First-principles data

Q: What does DFT (r2SCAN) give for CdSnGe2O7 [C2] (-0.8% biaxial strain in the (001) plane)?
A: The volume is 12.9 A^3/atom.

Task: estimate the PET-OMat-S (machine-learned potential) result for KScSn2O6 [Amm2].
Answer: volume 13.8 A^3/atom

Q: What does PET-MAD-S 1.6 (machine-learned potential) give for HfZrVN3 [P-3m1] (ordered P-3m1 structure with 0% unlike-atom pairs)?
A: The volume is 10.8 A^3/atom.

Task: estimate the GFN1-xTB (tight binding) result for WS3 [P6/mmm].
Answer: volume 27.6 A^3/atom

Q: What does PET-OMat-S (machine-learned potential) give for CoAg [R-3m] (P = 12 GPa)?
A: The volume is 13.4 A^3/atom.

Q: What does DFT-PBE give for B2 CoFe [Pm-3m]?
A: The volume is 11.6 A^3/atom.
As measured, it has a volume of 11.66 Å³/atom (diffraction).

Task: estimate the DFT-PBEsol result for HfNb3O8 [Immm].
Answer: volume 11.9 A^3/atom

Task: estimate the PBE+D3(BJ) result for In3Te4 [R-3m] (+0.8% (0001) biaxial strain).
Answer: volume 30.4 A^3/atom

Task: estimate the PBE+D3(BJ) result for TiS2 [P-3m1] (+3% biaxial strain in the (0001) plane).
Answer: volume 18.8 A^3/atom
Experiment gives unstrained TiS2 (P-3m1) a volume of 18.96 Å³/atom (diffraction).

Q: What does PET-OMat-S (machine-learned potential) give for TaWMo [Fmm2] (uniaxial [100] strain of +3%)?
A: The volume is 16.8 A^3/atom.

Q: What does DFT-PBEsol give for ZrMoN2 [C2/m] (+1.6% (001) biaxial strain)?
A: The volume is 11.2 A^3/atom.

Task: estimate the DFT-PBE result for Co3S4 [Fd-3m] (+1.5% (001) biaxial strain).
Answer: volume 14.6 A^3/atom
When unstrained Co3S4 (Fd-3m) is measured, the volume is 14.84 Å³/atom (diffraction).

Q: What does DFT-PBE give for Sc2InGaO6 [R3] (ordered R3 structure with 100% unlike-atom pairs)?
A: The volume is 11.8 A^3/atom.

Task: estimate the DFT (r2SCAN) result for hexagonal MoP.
Answer: volume 14.4 A^3/atom
When it is measured, the volume is 14.35 Å³/atom (diffraction).

Q: What does DFT-PBE give for BaSrZrTiO6 [Pmmm]?
A: The volume is 13.7 A^3/atom.

Task: estimate the DFT (LDA) result for Ga3Se2S [Cm].
Answer: volume 22.8 A^3/atom

Q: What does PET-OMat-S (machine-learned potential) give for BiPb2TaO6 [Pmm2]?
A: The volume is 17.6 A^3/atom.

Task: estimate the DFT (LDA) result for Sc2InN3 [P-3m1].
Answer: volume 11.3 A^3/atom

Task: estimate the DFT-PBE result for Pd2AgLi [Fm-3m].
Answer: volume 15.5 A^3/atom

Q: What does PET-OMat-S (machine-learned potential) give for beta-Sn [I41/amd]?
A: The volume is 28.5 A^3/atom.
In the lab, Sn (I41/amd) shows a volume of 27.05 Å³/atom (diffraction).

Q: What does PET-OMat-S (machine-learned potential) give for Mn2NiS2Se [P3m1]?
A: The volume is 15.5 A^3/atom.

Q: What does PET-OMat-S (machine-learned potential) give for Ag3Cu3Sn2 [Amm2] (+2% (010) biaxial strain)?
A: The volume is 17.5 A^3/atom.

Q: What does CHGNet 0.3.0 (machine-learned potential) give for Ti3CrCN3 [Cm] (-2% uniaxial strain along [001])?
A: The volume is 9.4 A^3/atom.

Task: estimate the DFT (LDA) result for MgTe [P63/mmc] (at 2 GPa).
Answer: volume 29.2 A^3/atom
Experiment gives MgTe (P63mc) at ambient pressure a volume of 32.42 Å³/atom (diffraction).

Task: estimate the DFT-PBE result for AgNiPBr [R3m] (P = 4.5 GPa).
Answer: volume 17.8 A^3/atom

Task: estimate the SevenNet-0 (machine-learned potential) result for Cs4TlVP4 [I222].
Answer: volume 37.2 A^3/atom

Task: estimate the RPBE result for Pb2ZrSnO6 [P4mm].
Answer: volume 15.1 A^3/atom

Q: What does revPBE give for Cd5SeTe4 [C2/m]?
A: The volume is 28.0 A^3/atom.

Q: What does DFT-PBE give for Al2O3 [R3m]?
A: The volume is 9.3 A^3/atom.
Experimentally, Al2O3 (R-3c) has a volume of 8.50 Å³/atom (diffraction).

Q: What does GFN1-xTB (tight binding) give for AlGaP2 [P-4m2] (-2% biaxial strain in the (001) plane)?
A: The volume is 21.5 A^3/atom.

Task: estimate the DFT (LDA) result for Y2InGaS6 [P-6m2].
Answer: volume 22.7 A^3/atom

Q: What does DFT (LDA) give for FeNiP2Br2 [Pm] (P = 6 GPa)?
A: The volume is 15.4 A^3/atom.